PBE0 gives 1T-PtS2 (remark: it relaxed far from the starting structure) an average volume per atom of 23.3 Å^3/atom. Experiment gives it a volume of 18.26 Å³/atom (diffraction). r2SCAN+rVV10 gives rock salt PbTe an εs of 253.0. Experiment gives it a static permittivity of 400. PBE0 gives hübnerite (MnWO4) a C33 of 270 GPa, a C44 of 61.5 GPa and a C66 of 25.0 GPa. optB88-vdW predicts that Rh2VSn (#139) has a local spin moment on V of 1.14 μ_B. revTPSS predicts that chalcopyrite ZnGeAs2 (#122) has a C33 of 99.5 GPa, a C44 of 51.0 GPa and a C66 of 50.0 GPa. DFT-LDA gives rock salt AgBr (#225) a C33 of 96.3 GPa, a C44 of 7.4 GPa and a C66 of 7.4 GPa. Experiment gives it a C44 of 7.2 GPa (bromyrite, single crystal, 299 K). HSEsol gives orthorhombic perovskite SmScO3 (remark: 4f levels left out) a calculated energy gap of 6.26 eV. Measurements on SmScO3 (Pnma) find a band gap of 5.55 eV (film, ellipsometry). MS2 gives LaB6 (#221) a bulk elastic modulus of 184 GPa. Experimentally, LaB6 (Pm-3m) has a bulk modulus of 164 GPa (CaB6 type). PBE+D3 predicts that NbSe3 (#11) has an average volume per atom of 20.9 Å^3/atom. Experimentally, it has a volume of 21.24 Å³/atom (diffraction). RPBE predicts that Ca2CuO3 (Immm) has a formation enthalpy of -2.00 eV atom⁻¹. r2SCAN+D3 gives Be4B (P4/nmm) a C33 of 338 GPa, a C44 of 191 GPa and a C66 of 121 GPa. PET-OMat (a learned potential that was trained on PBE), at its own relaxed structure and not DFT's gives Mn5Si3-type Y5Si3 an average volume per atom of 24.6 Å^3/atom. r2SCAN+rVV10 predicts that orthorhombic perovskite NaMnF3 has a formation enthalpy of -2.96 eV atom⁻¹. hybrid DFT (HSE06) predicts that Na3MoO4Cl (#129) has an average volume per atom of 16.8 Å^3/atom. Experiment gives it a volume of 16.66 Å³/atom (296 K, diffraction). HSE06+D3 predicts that K2Cd(CN)4 (#227) has an average volume per atom of 23.7 Å^3/atom. Experiment gives K2Cd(CN)4 (Fd-3m) a volume of 24.06 Å³/atom (diffraction). optB86b-vdW gives Co2MnSn (Fm-3m) a local spin moment on Co of 0.99 μ_B and a local spin moment on Mn of 3.13 μ_B. In experiments on Co2MnSn (Fm-3m), the ordered moment is 0.75 μB (L2_1, for Co) and the ordered moment is 3.6 μB (L2_1, for Mn). BEEF-vdW predicts that A15 Nb3Pb has a cell length a of 5.383 Å. As measured, it has a = 5.333 Å (diffraction). PBEsol with ACBN0's U's predicts that B1 BaSe (lattice parameters and atomic positions from r2SCAN+rVV10) has a calculated energy gap of 3.15 eV. When it is measured, the band gap is 3.42 eV (NaCl type, single crystal, 2 K, indirect, X conduction band to Γ valence band). r2SCAN+D3 gives La2O2(SO4) (C2/c) a longitudinal sound velocity of 5.60 km s⁻¹, a shear sound velocity of 2.80 km s⁻¹ and a Debye temperature θD of 390 K. Experimentally, La2O2(SO4) (C2/c) has a Debye temperature of 360 K (powder, calorimetric, common value for Y, La and Eu compounds, +/-50 K, heat-pulse calorimetry). HSE06 with spin-orbit coupling gives Zn3As2 (#137) (geometry optimized with r2SCAN) a calculated minimum direct band gap of 0.51 eV. Measurements on Zn3As2 (I41/acd) find a band gap of 1.0 eV. optB86b-vdW predicts that GdAg2 (#139) has a formation enthalpy of -0.31 eV atom⁻¹. PBE+D3 predicts that BaNd2Ti3O10 (#11) has a clamped-ion dielectric permittivity ε(∞) of 5.38. optB88-vdW predicts that A15 Cr3Ga has a total magnetic moment per atom of 0.00 μB/atom. AM05, Reuss's bound, as under hydrostatic pressure gives KPb2Cl5 (#14) (remark: it relaxed far from the starting structure) a bulk elastic modulus of 16 GPa. hybrid DFT (HSE06) gives Fe2As (#129) a total magnetic moment per atom of 2.24 μB/atom. vdW-DF3-opt2 gives 1T-FeI2 a cell length a of 3.950 Å and a lattice parameter c of 6.593 Å. Measurements on it find a = 4.04, c = 6.75 Å (CdI2 type). DFT-LDA gives ZnSeO3 (#61) a formation enthalpy of -1.33 eV atom⁻¹. Experimentally, ZnSeO3 (phase not stated) has a formation enthalpy of -155.9 kcal/mol (298 K). r2SCANh predicts that orthorhombic TbMnO3 (remark: 4f moments left out) has a local spin moment on Mn of 3.27 μ_B. Measurements on it find an ordered moment of 3.95 μB (for Mn, the largest moment in an elliptical cycloid, at 12 K, by neutron diffraction, on a powder). r2SCAN0 gives Li2Mo2O5(SeO3)2 (#31) (geometry optimized with r2SCAN) a calculated energy gap of 4.66 eV. HSEsol predicts that Ca2Mg5Si8O22(OH)2 (C2/m) has a clamped-ion dielectric permittivity ε(∞) of 2.59. vdW-DF3-opt2 predicts that BaAg2SnS4 (#23) has a cell length a of 6.845 Å, a b-axis lattice constant of 7.161 Å and a lattice parameter c of 8.071 Å. Measurements on it find a = 6.885, b = 7.122, c = 8.136 Å (single crystal, single-crystal X-ray diffraction, on the paper's own axes). BLYP gives InCl3 (#12) (remark: it relaxed far from the starting structure) an average volume per atom of 53.2 Å^3/atom.